According to the RPA on formation and cohesion (on PBEsol's orbitals), tetragonal Ca2ZnN2 in I4/mmm, #139 has a cohesive energy by the RPA of 3.50 eV per atom and a formation energy by the RPA of -0.75 eV per atom. When it is measured, the formation enthalpy is -379 kJ/mol (298 K, calorimetry). At the r²SCAN+rVV10 level, monoclinic NaCu2InI6 in Pm, #6 shows a magnetic moment of 0.00 μB/atom.